Ti2SrBaO6 in P4/mmm, +1.5% biaxial strain in the (001) plane by r2SCAN meta-GGA => calculated smallest direct gap 2.246 eV [experiment: Ti2SrBaO6 (alloy, Pm-3m): smallest direct gap 3.96 eV (film, optical transmittance)]
cubic perovskite HgCsF3 in Pm-3m by GW (G₀W₀@PBEsol) => calculated smallest direct gap 4.862 eV
cubic ZrBaO3, -1.5% biaxial strain in the (001) plane by HSE06@PBE => calculated smallest direct gap 5.235 eV [experiment: unstrained ZrBaO3 (cubic perovskite, Pm-3m): smallest direct gap 4.86 eV (UV-visible transmittance)]
Pb6SiO8 in P6_3mc by DFT (PBEsol) => calculated smallest direct gap 2.284 eV
tetragonal HfO2 by GW (G₀W₀@PBE) => calculated smallest direct gap 6.461 eV [experiment: HfO2 (monoclinic, P21/c): smallest direct gap 5.61 eV (powder, 300 K, diffuse reflectance)]
TaSbO5 in P2/m by HSE06@PBE => calculated smallest direct gap 2.810 eV
InGaS2, sheet, on the lattice of InGaSe2 by HSE06 hybrid DFT => calculated smallest direct gap 1.964 eV
Al2ScLaO6 in I-42m, on the lattice of LaYAl2O6 by DFT (PBEsol) => calculated smallest direct gap 3.024 eV
TiGeO4 in P2_1/c by LAK => calculated smallest direct gap 2.100 eV
SnZrS4 in P3m1 by HSE06 hybrid DFT => calculated smallest direct gap 2.429 eV
Sn2GeSiO8 in I-4, +0.75% biaxial strain in the (100) plane by DFT (PBEsol) => calculated smallest direct gap 1.520 eV
Sn2ZnGeO4 in Cm, +2.4% biaxial strain in the (100) plane by HSE06@PBE => calculated smallest direct gap 2.517 eV